Calculated properties

GFN1-xTB (tight binding) run on rhombohedral TiSi4C5 [R3m], antimony dopant on a silicon site (Sb_Si) (site 2 of 4), sublattice concentration 1/16 finished: calculated largest energy gap near the Fermi level = 0.902 eV, calculated energy gap between occupied and unoccupied states = 0.000 eV
DFT-PBEsol run on cubic aluminum nitride (001) surface [Fm-3m], slab thickness = 10.1 Å finished: electron affinity χ = 1.44 eV; vs observed: AlN (P63mc): electron affinity = 1.9 eV
PET-OMat-S (machine-learned potential) run on Y2Sc3N5 [Immm] finished: formation energy per atom = -1.85 eV atom⁻¹
DFT (LDA) run on trigonal MoSTe [P-3m1], nanosheet, 1L (remark: doubtful) finished: ionisation energy = 4.63 eV
DFT-PBEsol run on C11b tungsten disilicide, neutral tungsten antisite on the silicon site (W_Si), biaxially strained by -1.2% in the (001) plane, supercell of 27 atoms, tungsten-rich finished: E_form = 3.59 eV
DFT-PBEsol run on CoCu [P-3m1], (10-10) surface, 6.5 Å film finished: surface energy per unit area = 2.18 J m-2
DFT-PBE run on rhombohedral RuNi (10-10) surface [R-3m], slab thickness = 5.3 Å finished: surface energy per unit area = 2.50 J m-2
DFT-PBE run on orthorhombic Zr3WRu2Si3 [Amm2] finished: Debye temperature ΘD from the average sound velocity = 465.5 K
DFT (LDA) run on orthorhombic Al6As4SbP [C222] finished: hole effective mass (harmonic mean over directions) = 0.257 m_0, isotropic shear modulus μ (Hill approximation) = 41.63 GPa, VRH-averaged elastic modulus E = 104.9 GPa, highest phonon frequency at q = 0 for the cell used in the calculation = 419.8 1/cm, E_mix (ref. Al3As2Sb and Al3As2P, both I-4m2) = 3.184 meV per atom, Poisson's ratio (Hill) = 0.260
DFT-PBEsol run on orthorhombic PdSn (100) surface, slab thickness = 9.1 Å finished: work function = 4.40 eV
DFT-r2SCAN run on tetragonal CaCuF4 [I4/mcm], neutral vacancy on the copper sublattice (V_Cu), 24-atom cell, chemical potentials of the pure elements (remark: doubtful: it includes the strain energy of another functional's geometry) finished: E_form = 6.41 eV
DFT-PBE run on silica, (110) thin film, t ≈ 12 Å, outermost O atoms replaced with S finished: electron affinity χ = 4.03 eV
DFT-PBE run on beta-manganese dioxide (100) surface [P42/mnm], slab thickness = 6.7 Å (remark: not the ground state) finished: mean density of states in a window of roughly ±0.2 eV centred on EF = 0.330 states/eV per atom, max. atomic spin moment ms = 2.534 Bohr magnetons
SevenNet-0 (machine-learned potential) run on monoclinic Na5ReO6 [C2/m] finished: formation energy per atom = -1.75 eV atom⁻¹
DFT-PBEsol run on PdF4 [I41md], (100) surface, 9.9 Å film finished: surface energy per unit area = 0.64 J m-2
optB88-vdW run on VSeO4 [P21/c] finished: max. atomic spin moment ms = 0.944 Bohr magnetons
DFT (LDA) run on rock-salt magnesium sulfide [Fm-3m] finished: calculated bandgap energy = 2.54 eV
HSE06@PBE run on GaS [P-6m2], sheet, 3 layers finished: calculated minimum direct band gap = 2.753 eV; vs observed: bulk GaS (P63/mmc): smallest direct gap = 2.83 eV (single crystal, 298 K, E0 reflection peak at zone centre, possibly excitonic, same for both polarizations)
DFT-PBE run on zinc-blende SiSn (110) surface, d_slab = 10.6 Å, hydrogen termination (remark: doubtful: it includes the strain energy of another functional's geometry) finished: γ (relative to bulk and molecular H2) = 0.293 J m-2
HSE06@PBE run on alpha-GeTe [R3m], (11-20) surface, 8.3 Å film finished: calculated bandgap energy = 0.88 eV; vs observed: bulk GeTe (R3m): optical gap = 0.5 eV
DFT-PBEsol run on rhombohedral Al8BC5 [R-3m], neutral vacancy on the carbon sublattice (V_C) (site 3 of 3), supercell of 42 atoms finished: mean radial shift ⟨Δr⟩ of the defect's first neighbours (negative if inward) = 0.128 Å, largest displacement magnitude among host-lattice atoms = 0.129 Å
SevenNet-l3i5 (machine-learned potential) run on antiferrodistortive strontium titanate (100) surface, slab thickness = 5.6 Å finished: surface energy per unit area = 0.77 J m-2
DFT-HSE06 run on trigonal Al2BAs3 (11-20) surface [P3m1], slab thickness = 5.8 Å (remark: doubtful: the step to a band edge, which was taken from another method's bands, may not hold here) finished: electron affinity χ = 4.27 eV
DFT-PBEsol run on B1 magnesium oxide, gold dopant on a magnesium site (Au_Mg), doped with 3.7% gold finished: total magnetic moment per cell = 1 Bohr magnetons, max. atomic spin moment ms = 0.486 Bohr magnetons
revPBE run on orthorhombic CoNiGeSi (010) surface [Pmc21], slab thickness = 5.8 Å finished: mean density of states in a window of roughly ±0.2 eV centred on EF = 0.487 states/eV per atom
HSE06+D3(BJ)-ATM run on monoclinic Ga3AlO6 [Cm], neutral vacancy on the gallium sublattice (V_Ga) (site 3 of 3), supercell of 30 atoms finished: calculated largest energy gap near the Fermi level = 2.430 eV, calculated energy gap between occupied and unoccupied states = 1.321 eV, total magnetic moment per cell = 3 Bohr magnetons, max. atomic spin moment ms = 0.770 Bohr magnetons; vs observed: Al0.5Ga1.5O3 (alloy, monoclinic beta, C2/m): band gap = 5.15 eV (film, XPS energy loss onset)
PW91 run on rhombohedral Li2HCl [R-3m] (remark: doubtful: it includes the strain energy of another functional's geometry) finished: formation energy per atom = -1.06 eV atom⁻¹
DFT-PBEsol run on tetragonal Ti2Cu [I4/mmm] finished: mean density of states in a window of roughly ±0.4 eV centred on EF = 0.774 states/eV per atom
DFT-PBEsol run on rock-salt scandium monoselenide (001) surface, slab thickness = 13.5 Å finished: mean density of states in a window of roughly ±0.2 eV centred on EF = 0.585 states/eV per atom
DFT-PBE run on HfTi3O8 [C222], V substituting for Ti (site 1 of 2), 1 in 9 (remark: doubtful: it includes the strain energy of another functional's geometry) finished: substitutional energy = 2.49 eV
DFT-PBE run on HfZrO4 [P21/m], (010) surface, 3.6 Å film finished: ionisation energy = 6.17 eV
DFT-PBE run on monoclinic Li8SbAsV2O12 [C2] (remark: not the ground state) finished: mean interatomic distance between antimony and its 6 nearest neighbouring atoms = 2.028 Å, mean interatomic distance between arsenic and its 6 nearest neighbouring atoms = 1.916 Å